DFT results

compound & symmetry & theory & result & experiment \\
\hline
rhombohedral Bi$_2$GeTe$_4$ & R-3m & HSE06 & computed smallest valence-to-conduction band separation at the same k-point 1.04 eV; computed fundamental gap including spin–orbit effects 0.00 eV & band gap 0.19 eV (trigonal), band gap 0.2 eV \\
monoclinic WSn$_7$Zn$_8$Cu$_{16}$S$_{32}$ & Cm & r²SCANh & atomic volume 20 A^3/atom & - \\
La3GaOS5 & Pnma & r²SCAN & atomic volume 22 A^3/atom & volume 21.67 Å³/atom (diffraction) \\
triclinic TiIn$_3$Bi$_{12}$O$_{28}$ & P1 & r²SCAN & heat of formation -1.4 eV/atom & - \\